First-principles data

cadmium hexafluorozirconate in R-3m; SevenNet-l3i5 (machine-learned potential); volume 10.1 Å³/atom
CsLiGe2 in Imm2; DFT (PBEsol); volume 41.3 Å³/atom
NaLiTa2O6 in R3, -3% [11-20] uniaxial strain; DFT (PBEsol); calculated Eg^dir 3.282 eV
diniobium pentoxide in Pmm2, under biaxial strain of +4.5% in the (001) plane; DFT-LDA; calculated Eg 1.10 eV; vs experiment: unstrained Nb2O5 (amorphous): band gap 3.4 eV
rutile hafnium(IV) oxide; LAK; calculated Eg^dir 4.640 eV; vs experiment: HfO2 (monoclinic, P21/c): smallest direct gap 5.61 eV (powder, 300 K, diffuse reflectance)
h-magnesium monoxide, -2.4% equibiaxial strain in (11-20), other strain components zero; rigid-ion Morse (force field); total energy per atom referenced to zero strain 12.68 meV/atom; average in-plane stress (σxx + σyy)/2 (tensile > 0) -7.928 GPa
Zr2CrB2 in P4/mbm; PET-OMat-S (machine-learned potential) (remark: not the ground state); volume 13.1 Å³/atom
RhCu in P-6m2, -2% biaxial strain in the (0001) plane; revPBE (remark: doubtful); net spin moment 0.00 μ_B/atom
In3GaSe4 in Cmmm, lattice parameters set to In3GaTe4 values; DFT (PBEsol); ⟨dNN⟩ 2.971 Å; average nearest-neighbor distance at the 6-coordinate Se site 3.042 Å
SrCa3Si8 in C222, -1.2% uniaxial strain along [010]; DFT (r2SCAN); longest center-to-vertex distance in the Sr coordination polyhedron 3.284 Å; average lateral strain 0.413 %
Cd2SeTe in R-3m; DFT (PBEsol); bulk modulus B 63 GPa
MnZn in Pm-3m, +2% equibiaxial strain in (110), other strain components zero; DFT (PBE); density of electronic states g(E) within roughly 0.2 eV on either side of the Fermi level 0.517 states/eV per atom; Fermi velocity averaged over the Fermi surface 2.866 10⁵ m/s; spin polarization near the Fermi level -27.15 %; maximum spin magnetic moment on a single atom 2.800 μ_B; vs experiment: unstrained Mn0.50Zn0.50 (alloy, β1, CsCl type, Pm-3m): ordered moment 3.4 μB (for Mn, canted, total Mn moment, neutron diffraction)
WTi2SnS8 in C2/m, +1% uniaxial strain along [001]; DFT (PBE); longest center-to-vertex distance in the Ti coordination polyhedron 2.455 Å; average lateral strain -0.193 %
Ba2YTaS6 in Fm-3m, under 4 GPa pressure; MACE-MPA-0 (machine-learned potential); volume 24.8 Å³/atom
InAl in Pm-3m, lattice parameters set to InSn values; MACE-MPA-0 (machine-learned potential) (remark: without LO-TO splitting); ω_max(Γ) 100 cm-1
Sr2TaSnO6 in P4/mmm; MACE-MPA-0 (machine-learned potential); Voigt–Reuss–Hill shear modulus 68.88 GPa; Young's modulus (Voigt–Reuss–Hill average) 165.5 GPa; C11 235.1 GPa; C12 39.90 GPa; C13 27.95 GPa; C33 178.6 GPa